DFT results

Calculations on tetragonal AgNa2PO4(100) [I-42m] (slab thickness = 7.2 Å) with hybrid DFT (HSE06) yield a calculated smallest direct gap of 1.516 eV.
With DFT-LDA, we obtain for the (010) surface of Cs2BaCd2O4 [C2/m] (5.9 Å film) a calculated smallest direct gap of 1.621 eV.
With r2SCAN+D3(BJ)-ATM, we obtain for the (110) surface of vacancy-ordered double perovskite Rb2PdBr6 [Fm-3m] (14.6 Å film) a calculated smallest direct gap of 0.734 eV.
Calculations on trigonal Ac2S2Te(10-11) [P-3m1] (slab thickness = 11.1 Å) with hybrid DFT (HSE06) yield a calculated smallest direct gap of 1.661 eV.
Calculations on cubic BiPtSe(001) [P2_13] (slab thickness = 6.4 Å) with r2SCAN+SOC yield a calculated smallest direct gap of 0.405 eV.
Calculations on monoclinic CdFrI3 [C2/m] with hybrid DFT (HSE06) yield a calculated smallest direct gap of 3.846 eV.
With DFT (r2SCAN), we obtain for the (11-20) surface of SrOs2O6 [P-31m] (10.6 Å film) (remark: doubtful: the gap is so narrow that the bands may be crossed or inverted) a calculated smallest direct gap of 0.138 eV.
With DFT (r2SCAN), we obtain for orthorhombic SnCaBa(001) [Pnma] (slab thickness = 9.6 Å) a calculated smallest direct gap of 0.522 eV.
With hybrid DFT (HSE06), we obtain for the (110) surface of WTiO4 [I41md] (7.1 Å film) (remark: doubtful) a calculated smallest direct gap of 0.602 eV.
Calculations on monoclinic ordered In0.5Ga0.5S(010) [P2_1/m] (slab thickness = 11.0 Å) with hybrid DFT (HSE06) yield a calculated smallest direct gap of 2.211 eV.
With hybrid DFT (HSE06), we obtain for tetragonal cadmium cyanamide(110) [I-42d] (slab thickness = 3.4 Å) a calculated smallest direct gap of 4.421 eV.
With DFT (r2SCAN), we obtain for a slab cut parallel to the (110) plane of zirconia (with a thickness of about 7 Å) a calculated smallest direct gap of 3.775 eV.
Calculations on hexagonal BiSnCs(10-10) [P6_3mc] (slab thickness = 4.0 Å) with HSE03 yield a calculated smallest direct gap of 0.621 eV.
With HSE06+D3, we obtain for a freestanding sheet of orthorhombic silicon monosulfide [Cmc2_1] (2-layer slab) a calculated smallest direct gap of 0.979 eV.
With HSE06+D3, we obtain for monoclinic TiS2I2 [C2/m] a calculated smallest direct gap of 1.806 eV.
Calculations on monoclinic ordered Hg0.5Zn0.5S0.25Te0.75(010) [Cm] (slab thickness = 8.7 Å) with hybrid DFT (HSE06) yield a calculated smallest direct gap of 1.920 eV.
With HSEsol, we obtain for orthorhombic AlZnNO(100) [Pca2_1] (slab thickness = 8.2 Å) a calculated smallest direct gap of 3.141 eV.
Calculations on monoclinic In3P2As(100) [C2] (slab thickness = 6.3 Å) with DFT (r2SCAN) yield a calculated smallest direct gap of 0.912 eV.
Calculations on monoclinic TiGeO4 [C2/m] with r2SCAN+D3(BJ) yield a calculated smallest direct gap of 3.528 eV.
With hybrid DFT (HSE06), we obtain for orthorhombic ordered Ga0.5Al0.5As0.5Sb0.5 [Pmc2_1] a calculated smallest direct gap of 0.885 eV.
Calculations on the (10-10) surface of alpha-UO3 [P-3m1] (19.5 Å film) with N12-SX yield a calculated smallest direct gap of 3.690 eV. When bulk UO3 (P21) is measured, the band gap is 2.17 eV (experimental value quoted from Idriss).
Calculations on monoclinic GaIn5P6(100) [C2] (slab thickness = 6.2 Å) with DFT (r2SCAN) yield a calculated smallest direct gap of 1.026 eV.
Calculations on monoclinic ordered In0.4Al0.6P(100) [C2] (slab thickness = 13.3 Å) with HSEsol yield a calculated smallest direct gap of 1.853 eV.
Calculations on a sheet of MoTe2 [P-6m2] (2 layers) with HSE12 yield a calculated smallest direct gap of 1.611 eV and a hole mass (harmonic mean over directions) of 0.531 m_e. In the lab, MoTe2 (P63/mmc) shows a smallest direct gap of 1.06 eV (roughly, as the A exciton's energy, at an unstated temperature, by spectroscopic ellipsometry, on exfoliated multilayer flakes).